Compound; Space group; System; Functional; Remark; Result; experiment
MnNi₅Al₄; P4/mmm; -; DFT (PBEsol); -; "density of states N(E) averaged over approximately E_F ± 0.2 eV 0.523 states/eV per atom; spin polarisation of the electronic states near the Fermi level -10.72 %; maximum local spin moment 3.395 Bohr magnetons; magnetocrystalline anisotropy energy (positive for an easy axis) 0.000 meV/atom; MCA energy density (+ easy axis, − easy plane) 0.005 MJ/m³; element-resolved orbital moment for the most magnetic element 0.012 Bohr magnetons"; -
Ag₂ZnSiSSe₃; Cm; -; WC; -; cell volume per atom 23 Å3/atom; -
BaIrF₆; R3̄m; -1.5% [112̄0] uniaxial strain; DFT (PBEsol); -; cell volume per atom 14 Å3/atom; unstrained BaIrF6 (R-3): volume = 14.38 Å³/atom (293 K, diffraction)
CrNbO3; R-3c; -; v2-sregTM; -; total magnetic moment per atom 1.0 Bohr magnetons per atom; -
TiV2Mo; Fm-3m; -; DFT (LDA); -; bulk modulus B 204 GPa; -
Ca₃Ta₂O₃Te₄; P6₃; -; SevenNet-l3i5 (machine-learned potential); -; ΔE_f -1.7 eV/atom; -
ZrV₂N; P4/nmm; -; PET-OMat-S (machine-learned potential); -; "polycrystalline shear modulus in the Voigt-Reuss-Hill approximation 75.01 GPa; VRH Young's modulus 199.1 GPa; single-crystal elastic constant C11 313.7 GPa; single-crystal elastic constant C12 152.4 GPa; single-crystal elastic constant C13 121.9 GPa; single-crystal elastic constant C33 307.1 GPa"; -
Fr₃HI₂; P3̄m1; -; DFT (r2SCAN); -; ΔE_f -1.3 eV/atom; -
simple cubic Si; -; +2.25% biaxial strain parallel to (001), zero out-of-plane strain; DFT (PBEsol); doubtful: the k-mesh, or the interpolation on it, may be too coarse; "E(ε) − E(0) 15.20 meV/atom; average of the two in-plane principal stresses (tension taken as positive) 5.823 GPa"; -
Fe₃Pd₃Mn₂; Pmmm; ε_biax = +1.6% in the (001) plane; PET-OMat-S (machine-learned potential); not the ground state; cell volume per atom 14 Å3/atom; -
Zr₂VS₄Se₂; P3m1; at a pressure of 2 GPa; optPBE-vdW; -; "density of states N(E) averaged over approximately E_F ± 0.2 eV 0.373 states/eV per atom; spin polarisation of the electronic states near the Fermi level -20.32 %; maximum local spin moment 0.946 Bohr magnetons"; -
Mg₂Si; Fm3̄m; +1.6% [111] uniaxial strain; PET-MAD-S 1.6 (machine-learned potential); without LO-TO splitting; highest optical phonon frequency at Γ 285 cm⁻¹; unstrained Mg2Si (Fm-3m): highest zone-centre phonon = 266.9 cm⁻¹ (300 K, infrared-active TO mode)
ordered TiTe₀.₅Se₀.₅; P6̄m2; -; SevenNet-l3i5 (machine-learned potential); -; "polycrystalline shear modulus in the Voigt-Reuss-Hill approximation 51.77 GPa; VRH Young's modulus 131.7 GPa; single-crystal elastic constant C11 143.1 GPa; single-crystal elastic constant C12 64.67 GPa; single-crystal elastic constant C13 70.32 GPa; single-crystal elastic constant C33 171.8 GPa"; -
PbMgSe2; Amm2; -; evGW0@r2SCAN; -; theoretical minimum direct energy gap 1.667 eV; -
K₂O; R3̄m; -; DFT (PBEsol); doubtful; harmonic mean of the directional hole effective masses 7.482 m_0; -
Hf₂SnV₂Te₁₀; P3̄m1; -; rVV10; -; "single-crystal elastic constant C13 16.49 GPa; single-crystal elastic constant C33 43.71 GPa; single-crystal elastic constant C44 9.49 GPa; maximum local spin moment 1.568 Bohr magnetons; Poisson's ratio (Voigt–Reuss–Hill average) 0.332"; -